monoclinic Li2Lu2STe3 (No. 5) by MACE-MPA-0 (machine-learned potential) => Hill-averaged shear modulus G_H 6.09 GPa, aggregate Young's modulus Y (VRH) 16.65 GPa, VRH Poisson's ratio 0.366, isotropic aggregate V_P 2.422 km/s, transverse acoustic velocity v_T in polycrystalline form 1.114 km/s, Debye temperature derived from elastic moduli 116.6 K
tetragonal BaNOY (No. 123) by B1WC => mean atomic volume 17.5 Å³/atom
triclinic In4S2Se3Te (No. 1) by GGA-PBEsol => electron effective mass m* 0.11 m_e
TaPd2Al (P4/mmm), +2% biaxial strain in the (001) plane by HISS+SOC (remark: without LO-TO splitting) => highest optical phonon frequency at Γ 282 cm⁻¹
trigonal CaINSr (No. 164) by r2SCAN meta-GGA => a 3.906 angstrom, unit cell dimension c 15.03 angstrom, volumetric mass density 4.492 g/cm^3, average nearest-neighbor distance ⟨d_NN⟩ 2.760 angstrom
tetragonal GeTaV (No. 129) by optB88-vdW => N(E) within ~0.2 eV of E_F 0.600 states/eV per atom
ScFe2In (Fm-3m) by v2-sregTM => calculated energy gap 0.00 eV
AgCuHgGeS4 (I-4), on the lattice of AgCuHgSnS4 by B3PW91 => calculated minimum direct energy gap 1.234 eV
HP1-SiS2 (P21/c) by HSE06+D3 => calculated minimum direct energy gap 4.530 eV
wolframite NiO4W by GGA-PBEsol (remark: not the ground state; without LO-TO splitting) => highest optical phonon frequency at Γ 829 cm⁻¹; vs experiment: highest zone-centre phonon 892 cm⁻¹ (monoclinic wolframite, single crystal, 300 K, polarized Raman scattering)
tetragonal BaO6SrTa2 (No. 123), +1.2% shear strain between [001] and [110] by r²SCAN+rVV10 => N(E) within ~0.2 eV of E_F 0.241 states/eV per atom, strain-induced change in total energy 0.380 meV/atom, tangential stress 0.782 GPa
rhombohedral Ge4SSeTe2 (No. 160), at 6 GPa by HISS => calculated minimum direct energy gap 0.662 eV
Ti2CuIn (P4/mmm) by HISS => N(E) within ~0.2 eV of E_F 0.412 states/eV per atom, spin polarization near the Fermi level 19.89 %
InAl3SbAs3 (P3m1), -3% biaxial strain in the (10-10) plane by optB88-vdW => mean atomic volume 25.6 Å³/atom
cubic O2V (No. 225) by GGA-PBEsol => min. optical phonon freq. at Γ (imag. as negative) -70.12 cm⁻¹
tetragonal CuRh2RuTa8 (No. 139) by GGA-PBEsol => mean atomic volume 16.3 Å³/atom
n = 3 Ruddlesden–Popper O10Sr4Ti3, +1.6% biaxial strain in the (110) plane, other dimensions held by MACE-MPA-0 (machine-learned potential) => strain-induced change in total energy 6.879 meV/atom, average of the two in-plane principal stresses (tension taken as positive) 5.072 GPa
L12-ordered NiPt3 by PBEsol+DMFT => max. long-lived d moment (PM state) 0.500 μ_B, max. d-shell μ_inst 1.075 μ_B, quasiparticle mass renormalization 1.767
trigonal Cd3SeTe5Zn3 (No. 156) by GGA-PBEsol (remark: doubtful: the gap is so narrow that the bands may be inverted) => direction-averaged hole mass m_h (harmonic mean) 0.163 m_e
monoclinic As2AuIn (No. 10) by BEEF-vdW => heat of formation -0.03 eV atom⁻¹
tetragonal CoGa2 (No. 123) by GGA-PBEsol => transverse acoustic velocity v_T in polycrystalline form 3.096 km/s, Debye temperature derived from elastic moduli 420.8 K
cubic AsRhZr (No. 216) by GGA-PBEsol => static dielectric constant κ 22.6
triclinic Br5CaIIn2Pb (No. 1) by r2SCAN meta-GGA => mean atomic volume 38.1 Å³/atom
scheelite-type CaMoO4 (No. 88) by r2SCAN meta-GGA => mean atomic volume 13.0 Å³/atom; vs experiment: volume 12.99 Å³/atom (298 K, diffraction)